Simulation summary

Q: What does DFT (r2SCAN) give for ZrTi₄Co (space group P4/mmm)?
A: The unit cell dimension a is 2.986 Å, the cell length c is 11.34 Å, the crystallographic density D_x is 5.612 g/cm3 and the average nearest-neighbour interatomic distance is 2.732 Å.

Experiment gives unstrained MoO2 (P42/mnm) a = 4.847, c = 2.814 Å (diffraction). Experiment gives unstrained MoO2 (distorted rutile, P21/c) a density of 6.47 g/cm³.
Q: What does DFT (r2SCAN) give for rutile molybdenum(IV) oxide (-0.75% equibiaxial strain in (110))?
A: The unit cell dimension a is 4.626 Å, the cell length c is 3.165 Å, the crystallographic density D_x is 6.275 g/cm3, the average nearest-neighbour interatomic distance is 1.991 Å, the smallest first-neighbour distance of molybdenum is 1.981 Å and the distance from Mo to its farthest first-shell neighbor is 2.040 Å.

Task: estimate the DFT (r2SCAN) result for NiRu₂Ge₂ (space group P4/mbm) (pressurized to 5 GPa).
Answer: unit cell dimension a 6.829 Å, cell length c 2.902 Å, crystallographic density D_x 9.966 g/cm3, average nearest-neighbour interatomic distance 2.454 Å and average Ru-site bond length (13 nearest neighbors) 2.729 Å

Q: What does hybrid DFT (HSE06) give for HgZn₄SeTe₄ (space group Cm) (pressurized to 4.5 GPa)?
A: The unit cell dimension a is 22.02 Å, the cell parameter along the b axis is 4.221 Å, the cell length c is 5.952 Å, the crystallographic density D_x is 6.551 g/cm3 and the average nearest-neighbour interatomic distance is 2.537 Å.

Q: What does DFT (r2SCAN) give for Y₄Au₃Zn (space group P4/mmm)?
A: The unit cell dimension a is 3.583 Å, the cell length c is 14.28 Å, the crystallographic density D_x is 9.168 g/cm3, the average nearest-neighbour interatomic distance is 3.086 Å, the smallest first-neighbour distance of gold is 3.070 Å and the distance from Au to its farthest first-shell neighbor is 3.635 Å.

Task: estimate the DFT (r2SCAN) result for AgTlVF₆ (space group F4̄3m).
Answer: unit cell dimension a 8.510 Å, crystallographic density D_x 5.143 g/cm3, average nearest-neighbour interatomic distance 2.046 Å, smallest first-neighbour distance of vanadium 1.856 Å and distance from V to its farthest first-shell neighbor 1.856 Å

Task: estimate the DFT (r2SCAN) result for Zn₄TeSSe₂ (space group Pm) (Pm-ordered, unlike-pair fraction 62%).
Answer: unit cell dimension a 6.620 Å, cell parameter along the b axis 4.032 Å, cell length c 6.985 Å, crystallographic density D_x 5.158 g/cm3 and average nearest-neighbour interatomic distance 2.417 Å

Q: What does DFT (r2SCAN) give for Y2Ni2CGe2 (space group C2/m) (at 12 GPa)?
A: The unit cell dimension a is 10.45 Å, the cell parameter along the b axis is 3.849 Å, the cell length c is 6.613 Å, the crystallographic density D_x is 7.208 g/cm3, the average nearest-neighbour interatomic distance is 2.136 Å and the smallest first-neighbour distance of germanium is 2.289 Å.

Task: estimate the DFT (PBEsol) result for FeCoPtNi (space group P2/m) (-1% biaxial strain in the (100) plane).
Answer: unit cell dimension a 4.365 Å, cell parameter along the b axis 2.607 Å, cell length c 4.357 Å, crystallographic density D_x 12.94 g/cm3, average nearest-neighbour interatomic distance 2.539 Å and smallest first-neighbour distance of cobalt 2.539 Å

Task: estimate the r²SCAN+D3(BJ) result for C₄H₁₂F₄O₂Se₂Sn₂ (space group P1̄) (pressurized to 2 GPa).
Answer: unit cell dimension a 5.404 Å, cell parameter along the b axis 7.388 Å, cell length c 7.574 Å, crystallographic density D_x 3.412 g/cm3, average nearest-neighbour interatomic distance 1.407 Å and distance from F to its farthest first-shell neighbor 2.342 Å

Task: estimate the DFT (r2SCAN) result for ZnCdHg₃S₂Te₃ (space group Pm) (-0.5% equibiaxial strain in (001)).
Answer: unit cell dimension a 7.586 Å, cell parameter along the b axis 4.363 Å, cell length c 18.21 Å, crystallographic density D_x 6.827 g/cm3, average nearest-neighbour interatomic distance 2.612 Å and smallest first-neighbour distance of sulfur 2.323 Å

Task: estimate the DFT (r2SCAN) result for Ti₃Re₈Al (space group P3m1) (-3% equibiaxial strain in (0001)).
Answer: unit cell dimension a 4.993 Å, cell length c 8.629 Å, crystallographic density D_x 14.80 g/cm3, average nearest-neighbour interatomic distance 2.622 Å, smallest first-neighbour distance of aluminum 2.930 Å and distance from Al to its farthest first-shell neighbor 3.138 Å

Task: estimate the DFT (r2SCAN) result for NbPd6Cu (space group Amm2) (+1% biaxial strain in the (010) plane).
Answer: unit cell dimension a 7.818 Å, cell parameter along the b axis 5.479 Å, cell length c 16.73 Å, crystallographic density D_x 11.05 g/cm3, average nearest-neighbour interatomic distance 2.721 Å and smallest first-neighbour distance of palladium 2.684 Å

Q: What does DFT (r2SCAN) give for PdAgCuO4 (space group Imma) (+0.5% biaxial strain in the (001) plane)?
A: The unit cell dimension a is 5.636 Å, the cell parameter along the b axis is 6.208 Å, the cell length c is 9.504 Å, the crystallographic density D_x is 6.828 g/cm3, the average nearest-neighbour interatomic distance is 1.994 Å and the smallest first-neighbour distance of copper is 1.914 Å.

Q: What does hybrid DFT (HSE06) give for a 2D slab of GeBiSbTe₄?
A: The unit cell dimension a is 4.254 Å, the cell parameter along the b axis is 7.376 Å, the average nearest-neighbour interatomic distance is 2.929 Å, the thickness between the outermost atoms is 11.24 Å, the smallest first-neighbour distance of bismuth is 3.077 Å and the distance from Bi to its farthest first-shell neighbor is 3.179 Å.

Q: What does hybrid DFT (HSE06) give for BaSrYTaO₆ (space group I4̄)?
A: The unit cell dimension a is 5.867 Å, the cell length c is 8.445 Å, the crystallographic density D_x is 6.750 g/cm3 and the average nearest-neighbour interatomic distance is 2.157 Å.